| formula | symmetry | case | theory | remark | result | observed |
|---|---|---|---|---|---|---|
| rutile TiO2 | P42/mnm | +2.4% biaxial strain in the (001) plane | DFT (PBEsol) | - | a-axis lattice constant 4.705 Å; cell parameter along the c axis 2.902 Å; density 4.130 g/cc; average nearest-neighbor distance 1.943 Å; smallest first-neighbour distance of titanium 1.943 Å; distance from titanium to the furthest atom in its first coordination sphere 2.035 Å | unstrained TiO2 (rutile, P42/mnm): density 4.25 g/cm³; unstrained TiO2 (tP6, P42/mnm): a = 4.59 Å |
| CaAgAs | P-62m | - | DFT (PBE) | without LO-TO splitting | highest phonon wavenumber at q = 0 (without LO–TO splitting) 226 cm-1 | - |
| Cu2AgAl | Fm-3m | - | r2SCAN meta-GGA | - | atomic volume 13.7 Å3/atom | - |
| Tl<sub>2</sub>Y<sub>2</sub>S<sub>3</sub>O | Pm | +2% biaxial strain in the (001) plane, other dimensions held | HSE06@PBE | - | calculated minimum vertical band gap 2.516 eV | - |
| ordered In<sub>0.5</sub>Ga<sub>0.5</sub>P | P3m1 | -2.25% biaxial strain in the (10-10) plane | r2SCAN meta-GGA | - | effective mass of electrons 0.14 m0 | In0.5Ga0.5P (alloy, F-43m): electron mass 0.092 m_e (film, optically detected cyclotron resonance) |
| VNiSi | F-43m | - | MACE-MPA-0 (machine-learned potential) | - | atomic volume 13.7 Å3/atom | - |
| TiMoAl2 | Pmmm | at 3 GPa | DFT (PBEsol) | - | calculated band gap 0.00 eV | - |
| LaBiAl<sub>2</sub>O<sub>6</sub> | P-3m1 | - | r2SCAN meta-GGA | - | effective mass of electrons 0.49 m0 | - |
| Ca<sub>2</sub>FeH<sub>6</sub> | Fm-3m | - | DFT (PBEsol) | - | calculated band gap 1.34 eV | - |
| TiGe | Fm-3m | - | DFT (PBEsol) | - | density 5.941 g/cc; average nearest-neighbor distance 2.563 Å; a-axis lattice constant 5.126 Å; ⟨d<sub>NN</sub>⟩ (Ge site, 6-fold coordination) 2.563 Å | TiGe (orthorhombic, Pmm2): density 5.86 g/cm³ |
| ordered Ti<sub>0.5</sub>Zr<sub>0.5</sub>Si | Pmc2<sub>1</sub> | - | DFT (PBE) | - | calculated band gap 0.00 eV | - |
| CuCl2 | - | sheet | DFT (PBE) | doubtful | average DOS within approximately ±0.2 eV of the Fermi level 1.022 states/eV per atom | - |
| NbAsO<sub>5</sub> | P4/nmm | +2% uniaxial strain along [110] | DFT (PBE) | - | E<sub>strain</sub> 2.181 meV atom⁻¹; uniaxial stress σ (positive in tension) 2.694 GPa | - |
| B2 TiNi | Pm-3m | - | DFT (PBE) | without LO-TO splitting | highest phonon wavenumber at q = 0 (without LO–TO splitting) 203 cm-1 | - |
| hexagonal HfRuP | - | - | DFT (PBEsol) | - | density 11.70 g/cc; average nearest-neighbor distance 2.516 Å; a-axis lattice constant 6.379 Å; cell parameter along the c axis 3.752 Å; ⟨d<sub>NN</sub>⟩ (Hf site, 15-fold coordination) 2.953 Å | a = 6.414, c = 3.753 Å (powder X-ray diffraction) |
| H<sub>12</sub>CrAs<sub>4</sub>Cl<sub>2</sub>I | C2/m | - | LAK | doubtful | effective mass of electrons 1.31 m0 | - |